Computed values

When cristobalite-type BPO4 [No. 82] is calculated with PBEsol, the volume per atom is 10.7 Å3/atom. In experiments on it, the volume is 10.38 Å³/atom (diffraction).
When hexagonal NiSe [P63/mmc] is calculated with PBEsol, the ab-plane electron-phonon resistivity at room temperature is 30.66 μΩ-cm, the phonon-limited resistivity along the c axis at room temperature is 18.86 μΩ-cm, the dimensionless electron–phonon coupling λel-ph is 0.691 and the electronic mean free path ℓ at room temperature is 4.152 nm.
We ran HSE06@PBE on Ga2AlPAs2 [I-4m2] and found that its calculated smallest valence-to-conduction band gap at the same k-point is 2.140 eV.
When rock-salt ZrC [Fm-3m] (+3% biaxial strain in the (001) plane, other dimensions held) is calculated with PET-OMAD-S (machine-learned potential), the lowest optical phonon frequency at Γ (imaginary shown as negative) is 318.9 cm^-1.
When zinc-blende InP is calculated with HSE06@PBE, the calculated Eg is 1.35 eV. Experimentally, InP (F-43m) has a band gap of 1.42 eV (zincblende).
When rock-salt BaS is calculated with LDA, the volume per atom is 31.0 Å3/atom. In the lab, it shows a volume of 32.58 Å³/atom (diffraction).
When fluorite-type In2Au ((111) in-plane biaxial strain of +3%) is calculated with r²SCAN (remark: without LO-TO splitting), the maximum zone-center phonon frequency (no LO-TO splitting) is 120 cm^-1.
When Rb [No. 229] (under an applied pressure of 4 GPa) is calculated with PET-OMAD-S (machine-learned potential), the GH is 4.17 GPa, the Hill-averaged Young's modulus is 11.36 GPa, the single-crystal elastic constant C11 is 16.68 GPa, the single-crystal elastic constant C12 is 12.10 GPa, the single-crystal elastic constant C44 is 6.23 GPa and the Poisson's ratio from the Hill-averaged bulk and shear moduli is 0.361. Experimentally, Rb (bcc, Im-3m) at ambient pressure has a shear modulus of 0.91 GPa, a Young's modulus of 2.35 GPa, a C44 of 1.7 GPa (298 K) and a Poisson's ratio of 0.3 (298 K). Experimentally, Rb (cubic, Im-3m) at ambient pressure has a C11 of 2.96 GPa (single crystal, 170 K) and a C12 of 2.5 GPa (single crystal, 170 K).
When MgHgS2 [P-4m2] is calculated with PBEsol, the volume per atom is 23.9 Å3/atom.
We ran r²SCAN on SiGe [No. 51] ((001) in-plane biaxial strain of -0.5%) and found that its strain energy is 0.614 meV per atom and its average in-plane stress (tensile positive) is -0.833 GPa.
When Al2IrRh [No. 123] is calculated with SCAN, the electronic density of states near the Fermi level (within about 0.2 eV) is 0.247 states/eV per atom and the average band velocity magnitude at EF is 4.604 10⁵ m/s.
We ran PBEsol on Al2PtRh [No. 123] and found that its E_f is -1.01 eV/atom.
When SnSi5 [No. 119] is calculated with SCAN, the hole conductivity effective mass (directional harmonic mean) is 0.197 mₑ.
We ran SCAN on LiBaF3 [Pm-3m] (at 8 GPa) and found that its volume per atom is 11.6 Å3/atom.
When AlBP2 [No. 115] ((110) in-plane biaxial strain of -0.75%) is calculated with PBEsol, the volume per atom is 15.5 Å3/atom.
We ran PBEsol on Ta2TiC3 [No. 164] and found that its E_f is -0.79 eV/atom.
We ran PBEsol on ZnMg3O4 [No. 221] and found that its calculated Eg is 2.19 eV.
When CsCl-type PdMg [Pm-3m] is calculated with PET-OMAD-S (machine-learned potential), the E_f is -0.70 eV/atom.
When B1 LiCl is calculated with TPSS, the calculated Eg is 6.76 eV. In the lab, LiCl (Fm-3m) shows a band gap of 9.4 eV (rock salt, mostly low-temperature values).
When MoTaN [No. 160] is calculated with PBEsol, the electronic density of states near the Fermi level (within about 0.2 eV) is 0.591 states/eV per atom, the average band velocity magnitude at EF is 4.067 10⁵ m/s, the GH is 83.85 GPa, the Hill-averaged Young's modulus is 230.3 GPa, the single-crystal elastic constant C11 is 410.2 GPa and the single-crystal elastic constant C12 is 226.7 GPa.
We ran PBE on PbFCl-type BaFI (remark: doubtful) and found that its hole conductivity effective mass (directional harmonic mean) is 0.994 mₑ.
We ran HSE06@PBE on zinc-blende ZnO ((111) in-plane biaxial strain of +4.5%) and found that its calculated Eg is 2.17 eV. Experimentally, unstrained ZnO (zinc blende, F-43m) has a band gap of 3.27 eV.
We ran RPBE on Ba2NH [No. 166] ((0001) in-plane biaxial strain of +1%) and found that its calculated Eg is 1.46 eV.
When rock-salt ScAs (+2.4% biaxial strain parallel to (001), zero out-of-plane strain) is calculated with PBEsol, the bulk resistivity at room temperature is 17.4 μΩ-cm. Measurements on unstrained ScAs (Fm-3m) find a resistivity of 219 μΩ cm (powder, 300 K, four-lead).